Computed values

| Crystal | Space group | System | experiment | Functional | Result |
|---|---|---|---|---|---|
| orthorhombic potassium niobium oxide KNbO$_3$ | Amm2 | [001]–[010] shear strain: +3% | - | PBE0@PBE | calculated band gap E$_g$ 4.55 eV |
| Na2Ti3Cl8 | R3m | - | - | revTPSS | hole effective mass m$_h$* harmonically averaged over directions 5.438 m_e |
| rhombohedral Pb$_5$STe$_4$ | R3m | - | - | DFT (PBEsol) | hole effective mass m$_h$* harmonically averaged over directions 0.654 m_e |
| ReO3-type AlF$_3$ | - | - | - | BLYP | Poisson's ratio (Voigt–Reuss–Hill average) 0.236; longitudinal wave speed c$_L$ in a polycrystal 8.300 km s⁻¹; polycrystalline shear wave velocity 4.878 km s⁻¹; θ$_D$ from the mean sound velocity 693.8 K |
| tetragonal strontium ruthenium tantalum oxide Sr$_2$RuTaO$_6$ | P4/mmm | - | - | DFT-LDA | calculated band gap E$_g$ 0.00 eV |
| SnHgSe2 | Cm | - | - | PBE+D3(BJ) | bulk elastic modulus 30 GPa |
| B2 AlPd | Pm-3m | - | - | PET-MAD-S 1.6 (machine-learned potential) | bulk elastic modulus 149 GPa |
| orthorhombic TiGe$_3$O$_8$ | Immm | - | - | PET-OMat-S (machine-learned potential) | volume 10.0 Å^3/atom |
| rhombohedral hafnium titanium nitride HfTiN$_2$ | R3m | - | - | PET-OMAD-S (machine-learned potential) | ΔH$_f$ -1.56 eV atom⁻¹ |
| ZnCdSSe | Pm | - | - | PET-OMAD-S+D3(BJ) (machine-learned potential) | volume 22.7 Å^3/atom |
| tetragonal Na$_4$Mn$_4$PAs$_3$ | P4mm | (100) in-plane biaxial strain of +1.6%, no out-of-plane cell relaxation | - | DFT (PBEsol) | maximum local spin moment 3.339 Bohr magnetons; strain energy per atom 2.775 meV atom⁻¹; mean in-plane normal stress in the tension-positive convention 1.573 GPa |
| orthorhombic intermetallic PdSn$_4$ | Ccce | uniaxial strain ε = -0.5% along [001] | PdSn4 (Ccce): a = 6.441 Å (298 K, Bond X-ray diffractometry, on the paper's own axes) | r2SCAN meta-GGA | unit-cell parameter a 6.474 Å; b 11.63 Å; c 6.415 Å; crystallographic density D$_x$ 7.994 g cm⁻³; mean NN distance 2.804 Å; min. Sn–1NN distance 2.804 Å |
| alpha-V$_2$O$_5$ | Pmmn | - | - | DFT (PBEsol) | average electron effective mass 2.68 m_e |
| hexagonal magnesium telluride MgTe | P6$_3$mc | - | - | DFT (PBEsol) | volume 33.4 Å^3/atom |
| SnHfO4 | P-421m | - | - | DFT (PBEsol) | G$_H$ 93.87 GPa; Young's modulus (Voigt–Reuss–Hill average) 244.4 GPa; single-crystal elastic constant C11 253.2 GPa; single-crystal elastic constant C12 177.6 GPa; single-crystal elastic constant C13 151.8 GPa |
| monoclinic nickel iridium chloride NiIrCl$_6$ | C2 | uniaxial strain ε = -1.5% along [100] | - | PBE+D3(BJ) | largest Cl–ligand distance in the first coordination shell 2.349 Å; strain averaged over the two transverse directions 0.368 % |